Calculated properties

Within PBEsol, the (010) surface plane of ordered In$_{0.2}$Ga$_{0.6}$Al$_{0.2}$As (Imm2) (8.1 Å film) is found to have an ionization potential (IP) of 4.94 eV.
Within LDA+U, the (001) surface of NiO (Fm-3m) (4.1 Å film) (remark: not the ground state) is found to have an ionization potential (IP) of 4.72 eV. Measurements on NiO (Fm-3m) find an ionisation energy of 5.4 eV.
The (100) surface plane of strontium iodide (Pnma) (18.9 Å film) was studied in HSE06@PBE, where its ionization potential (IP) equals 6.89 eV.
Within PBEsol, the (100) surface of GaNbO4 (C2/m) (17.9 Å film) is found to have an ionization potential (IP) of 7.72 eV.
Within PBEsol, the (010) surface of NbVO5 (Cm) (5.6 Å film) is found to have an ionization potential (IP) of 6.58 eV.
The (100) surface plane of ordered PbS$_{0.5}$Se$_{0.5}$ (P4/nmm) (8.6 Å film) was studied in PW91, where its ionization potential (IP) equals 4.53 eV.
Within r²SCAN, the (110) surface of TiO2(B) (C2/m) (10.7 Å film) is found to have an ionization potential (IP) of 7.61 eV. In experiments on TiO2 (P42/mnm), the ionisation energy is 8 eV ((110) face).
The (100) surface plane of ordered SnS$_{0.5}$Se$_{0.5}$ (Pmn2$_{1}$) (6.2 Å film) was studied in PBEsol, where its ionization potential (IP) equals 4.95 eV.
The (100) surface of MgNiF4 (Cmmm) (6.6 Å film) was studied in PBE, where its ionization potential (IP) equals 7.48 eV.
The (001) surface of orthorhombic BaCl2 (Pnma) (4.7 Å film) was studied in PBEsol, where its ionization potential (IP) equals 7.76 eV.
The (11$\bar{2}$0) surface plane of copper indium oxide (P3m1) (3.5 Å film) was studied in r²SCAN, where its ionization potential (IP) equals 5.06 eV.
Within PBEsol, the (010) surface of RbYCdAs2 (Cmc21) (7.5 Å film) is found to have an ionization potential (IP) of 3.43 eV.
Within HSE06@PBE, the (110) surface plane of zinc-blende indium phosphide (4.2 Å film) is found to have an ionization potential (IP) of 5.80 eV. In experiments on it, the ionisation energy is 5.69 eV (zincblende, (110) face, 300 K, photoemission).
Within PBE, the (110) surface plane of AgBa$_{2}$Sb (Fm$\bar{3}$m) (11.6 Å film) is found to have an ionization potential (IP) of 2.74 eV.
Within rev-vdW-DF2, Zr$_\text{Sn}$ in a sheet of tin diselenide (1 in 12) is found to have an ionization potential (IP) of 6.34 eV.
Within PBE, the (11$\bar{2}$0) surface plane of α-alane (AlH$_{3}$) (6.6 Å film) is found to have an ionization potential (IP) of 6.28 eV.
Within revPBE, the (0001) surface plane of corundum-type gallium(III) oxide (9.0 Å film) is found to have an ionization potential (IP) of 6.81 eV.
The (110) surface plane of silicon ditelluride (I$\bar{4}$2d) (6.7 Å film) was studied in PBE, where its ionization potential (IP) equals 5.12 eV.
A sheet of Ge2Bi2Se5 (P-3m1) (1 layer) was studied in PBE0@PBE, where its ionization potential (IP) equals 6.02 eV.
The (110) surface plane of B2 cesium bromide (9.0 Å film) was studied in PBE, where its ionization potential (IP) equals 5.15 eV. Experimentally, CsBr (Pm-3m) has an ionisation energy of 7.29 eV (photoelectric threshold).
The (110) surface plane of rutile germania (P4$_{2}$/mnm) (12.5 Å film) was studied in HSE06@PBE, where its ionization potential (IP) equals 9.29 eV.
The (11-20) surface of Al2NP (P3m1) (3.5 Å film) was studied in SCAN, where its ionization potential (IP) equals 5.96 eV.
Within PW91, the (11$\bar{2}$0) surface plane of ordered Cd$_{0.5}$Hg$_{0.5}$Te (P3m1) (4.7 Å film) is found to have an ionization potential (IP) of 5.43 eV.
A thin (010)-oriented layer of calcium fluoride (about 8 Å thick, with H for the outermost F) was studied in PBE0@PBE, where its ionization potential (IP) equals 6.58 eV.
Within LDA, the (11-20) surface of wurtzite AlN (P63mc) (7.8 Å film) is found to have an ionization potential (IP) of 5.95 eV. In experiments on AlN (P63mc), the ionisation energy is 9.5 eV (air-exposed epitaxial film, unchanged after sputter and anneal, synchrotron ARUPS).
The (001) surface of KSbS2 (C2/c) (8.9 Å film) was studied in HSE06@PBE, where its ionization potential (IP) equals 5.13 eV.
Within HSE06@PBE, a 2D sheet of BiSbTe$_{3}$ (P2/m) (1 layer) is found to have an ionization potential (IP) of 5.23 eV.
The (001) surface plane of SC16 aluminum arsenide (3.5 Å film) was studied in PBEsol, where its ionization potential (IP) equals 5.67 eV. Measurements on AlAs (F-43m) find an ionisation energy of 6 eV.
A sheet of WSeTe (P-3m1) (1 layer) was studied in HSE06@PBE (remark: doubtful), where its ionization potential (IP) equals 4.76 eV.
Within LDA, a 2D sheet of ordered MoS$_{1.5}$Se$_{0.5}$ (C2/m) (2 layers) is found to have an ionization potential (IP) of 4.95 eV.
Within PBE, the (110) surface plane of S$_{4}$SnTi (Imma) (5.1 Å film) is found to have an ionization potential (IP) of 6.06 eV.
Within PBE, the (0001) surface plane of quartz (silica) (P3$_{2}$21) (18.4 Å film) is found to have an ionization potential (IP) of 8.40 eV. In experiments on SiO2 (amorphous), the ionisation energy is 9.4 eV.